compound  symmetry  case  method  remark  result  lab value
IrPS  P2₁3, cubic  -  DFT (r2SCAN)  without LO-TO splitting  highest zone-center phonon frequency 473 cm-1  -
MgZn₂S₂Te  Imm2, orthorhombic  -0.8% uniaxial deformation along [100]  DFT-PBEsol  -  energy relative to the unstrained cell 0.379 meV/atom; uniaxial stress, positive in tension -0.582 GPa  -
Co₂NiAl₃  C2/m, monoclinic  -  DFT-PBEsol  without LO-TO splitting  highest zone-center phonon frequency 409 cm-1  -
InSeH  P1, triclinic  -  HISS  -  calculated smallest direct gap 2.353 eV  -
WMo2Cr  F-43m  -1.5% biaxial strain in the (001) plane  hybrid DFT (HSE06)  -  energy relative to the unstrained cell 11.57 meV/atom; mean in-plane stress, positive in tension -9.357 GPa  -
Ag₅Al  P4/mmm, tetragonal  under an applied pressure of 3 GPa  DFT (r2SCAN)  -  density of states within about 0.2 eV of the Fermi level 0.268 states/eV per atom  -
In2Ga3As5  Imm2  -  DFT (r2SCAN)  -  formation energy -0.41 eV/atom  -
MgZn2SeTe2  Imm2  -  hybrid DFT (HSE06)  -  calculated smallest direct gap 2.524 eV  -
YAsO3  R3m  on the lattice of InAsO3  DD-PBE0  -  calculated smallest direct gap 6.791 eV  -
Sr2CaRuSe6  I4/m  -  hybrid DFT (HSE06)  -  lowest optical phonon at the zone centre (negative if imaginary) -62.15 cm⁻¹  -
Y₂Fe₄Si₃Ge  Amm2, orthorhombic  -  DFT-PBEsol  -  calculated band gap 0.00 eV  -
Al₂NP  P4̄m2, tetragonal  -  DFT (r2SCAN)  -  lowest optical phonon at the zone centre (negative if imaginary) 126.2 cm⁻¹; mean electronic relative permittivity 6.626; long-wavelength refractive index (mean over directions) 2.574  -
Na₃H₂F  Immm, orthorhombic  -  hybrid DFT (HSE06)  -  bulk modulus 31 GPa  -
Y₄Ge₂Br₃Cl  Cm, monoclinic  -  r2SCAN+D3(BJ)  -  volume 28.3 Å³/atom  -
Ba₄Zn₂Sb₃P  Cm, monoclinic  -  PET-MAD-S 1.6 (machine-learned potential)  -  formation energy -1.10 eV/atom  -
Ga₅PAs₄  I4̄m2, tetragonal  -1.6% (001) biaxial strain  hybrid DFT (HSE06)  -  volume 22.0 Å³/atom  -
Ga₂Al₅P₄Sb₃  R3m, rhombohedral  -  DFT-PBEsol  -  lowest optical phonon at the zone centre (negative if imaginary) 32.99 cm⁻¹; mean lattice thermal conductivity at 300 K 14.82 W/(m K); lattice thermal conductivity across the c axis at 300 K 18.51 W/(m K); lattice thermal conductivity along the c axis at 300 K 7.451 W/(m K); mean lattice thermal conductivity at 300 K with a single isotope of each element 14.99 W/(m K)  -
Sr₂In  I4/mmm, tetragonal  -  DFT-PBEsol  -  lowest optical phonon at the zone centre (negative if imaginary) 81.19 cm⁻¹; resistivity from phonons at 300 K (in the basal plane) 35.66 μΩ cm; resistivity from phonons at 300 K (along c) 35.27 μΩ cm; electron-phonon coupling constant λ 0.432; electrons' mean free path at 300 K 6.072 nm  -
orthorhombic LaInO3  Pnma  -  DFT-PBEsol  -  mean electronic relative permittivity 4.949; long-wavelength refractive index (mean over directions) 2.225  -
ScZrIn  I4mm, tetragonal  -  hybrid DFT (HSE06)  -  calculated band gap 0.00 eV  -
In₃AlPAs₃  R3m, rhombohedral  -1.5% uniaxial deformation along [11̄00]  DFT (r2SCAN)  -  lowest optical phonon at the zone centre (negative if imaginary) 38.16 cm⁻¹  -
Ra₂ZnTeO₆  Fm3̄m, cubic  -  DFT (r2SCAN)  -  lowest optical phonon at the zone centre (negative if imaginary) 103.7 cm⁻¹  -
CdZn₃Te₄  P4̄3m, cubic  at the lattice parameters of PbZn₃Te₄  rev-vdW-DF2  -  calculated band gap 0.46 eV  -
In₃NSb₂  I4̄m2, tetragonal  -  DFT (LDA)  -  lowest optical phonon at the zone centre (negative if imaginary) 26.10 cm⁻¹  -
Ti₂IClBr₄  Pm, monoclinic  at the lattice parameters of Zr₂IClBr₄  r2SCAN+D3(BJ)  -  mean distance to the nearest neighbour 2.542 Å; mean distance from the Ti site to its 8 nearest neighbours 2.731 Å  -
Mg₅S₄Te  I4̄m2, tetragonal  -  PBE0-1/3  -  volume 24.4 Å³/atom  -
BeMg₃SeTeS₂  Cm, monoclinic  +1.6% uniaxial deformation along [010]  hybrid DFT (HSE06)  -  calculated smallest direct gap 3.497 eV  -
Ga₅Al₃P₈  P3m1, trigonal  -  GFN1-xTB (tight binding)  without LO-TO splitting  highest zone-center phonon frequency 399 cm-1  -
Cs2CaI4  I4/mmm  +1.6% biaxial strain in the (001) plane  DFT (r2SCAN)  -  volume 53.0 Å³/atom  -
Mo₃AlGa₂Sb₃  Fmm2, orthorhombic  -1.6% (100) biaxial strain  hybrid DFT (HSE06)  -  density of states within about 0.2 eV of the Fermi level 0.053 states/eV per atom; energy relative to the unstrained cell 11.30 meV/atom; mean in-plane stress, positive in tension -6.948 GPa  -
VTaCN  P31m, trigonal  -  DFT-PBEsol  -  elastic constant C33 616.8 GPa; elastic constant C44 132.6 GPa; Poisson's ratio (Hill average) 0.296; longitudinal speed of sound in a polycrystal 6.771 km/s; transverse speed of sound in a polycrystal 3.647 km/s; elastic Debye temperature 553.9 K  -
Lu₂WO₆  I4̄2m, tetragonal  -  r2SCAN+rVV10  -  volume 13.4 Å³/atom  Lu2WO6 (P2/c): volume = 11.96 Å³/atom (300 K, diffraction)